orthorhombic bismuth oxybromide in Pnma, orthorhombic; PBEsol+D3; conduction-band effective mass: 0.56 m0
monoclinic Ti₃ZrO₈ in Cm, monoclinic, sheared by +3% between the [001] and [010] axes; rigid-ion Morse (force field); strain-induced change in total energy: 2.764 meV atom⁻¹; shear stress: 2.426 GPa
monoclinic VWCN in P2/m, monoclinic; DFT (PBEsol); E_f: -0.56 eV/atom
orthorhombic CdHgSeTe in Pmm2, orthorhombic, -4.5% isotropic strain within the (010) plane; DFT-LDA; strain-induced change in total energy: 28.15 meV atom⁻¹; mean biaxial stress (tension positive): -3.241 GPa
hexagonal Hg₂La in P6/mmm, hexagonal; r²SCAN+D4; V/N: 26.3 Å3/atom [experimental value: volume 25.83 Å³/atom (diffraction)]
trigonal PdMn₂ in P3̄m1, trigonal; DFT (PBE) (remark: doubtful); density of states N(E) averaged over approximately EF ± 0.2 eV: 1.214 states/eV per atom; average Fermi velocity: 3.005 10⁵ m/s
tetragonal Ba₂S₃ in I4₁md, tetragonal, uniaxial strain ε = +4.5% along [001]; GW (G₀W₀@PBE); computed energy band gap: 3.01 eV
trigonal ZrWTa₄C₆ in P3m1, trigonal; LDA (VWN); density of states N(E) averaged over approximately EF ± 0.4 eV: 0.325 states/eV per atom
monoclinic barium dititanate in C2, monoclinic, -3.6% isotropic strain within the (100) plane; PBEsol+U; computed energy band gap: 2.29 eV [experimental value: unstrained BaTi2O5 (C2): band gap 3.4 eV (single crystal, optical absorption edge)]
CoPSe3 in R-3, at 2 GPa; r²SCAN+rVV10; cell parameter a: 6.137 Å; length of lattice vector c: 17.53 Å; D_calc: 5.693 g/cm³; average nearest-neighbour interatomic distance: 2.318 Å; shortest center-to-vertex distance in the P coordination polyhedron: 2.233 Å; longest P–X distance (X = first-shell neighbor): 2.326 Å
iron(II) chromate, nanosheet, in-plane uniaxial ε = -1.5%, ⊥ shortest lattice translation; DFT (PBE); density of states N(E) averaged over approximately EF ± 0.2 eV: 0.988 states/eV per atom; spin polarisation near the Fermi level: -13.90 %; largest atomic spin magnetic moment: 2.086 Bohr magnetons; strain-induced change in total energy: 1.259 meV atom⁻¹; 2D uniaxial stress σ (positive in tension): -1.394 N/m
rock-salt silver chloride, -3% isotropic strain within the (110) plane; DFT (PBE); V/N: 21.7 Å3/atom [experimental value: unstrained AgCl (Fm-3m): volume 21.33 Å³/atom (diffraction)]
CuPt-ordered Ga₂AsSb in R3m, rhombohedral; PBE+D3(BJ) (remark: doubtful); density of states N(E) averaged over approximately EF ± 0.2 eV: 0.026 states/eV per atom
PtFe in R-3m, +4.5% shear strain between [0001] and [1-100]; DFT (PBE); density of states N(E) averaged over approximately EF ± 0.2 eV: 0.832 states/eV per atom; average Fermi velocity: 4.224 10⁵ m/s; spin polarisation near the Fermi level: -54.80 %; largest atomic spin magnetic moment: 2.934 Bohr magnetons; strain-induced change in total energy: 5.827 meV atom⁻¹; shear stress: 2.832 GPa [experimental value: unstrained PtFe (CuAuI type, P4/mmm): ordered moment 2.8 μB (for Fe, 300 K, atomically ordered)]
trigonal NiCo₂Cu in P3m1, trigonal; DFT (PBE); density of states N(E) averaged over approximately EF ± 0.2 eV: 0.780 states/eV per atom; average Fermi velocity: 3.538 10⁵ m/s; spin polarisation near the Fermi level: -57.33 %; largest atomic spin magnetic moment: 1.598 Bohr magnetons
trigonal Cd₂SeTe in P3m1, trigonal, +1.5% isotropic strain within the (0001) plane; PET-OMat-S (machine-learned potential); lowest optical-branch frequency at the BZ center (negative for an imaginary mode): 33.01 cm-1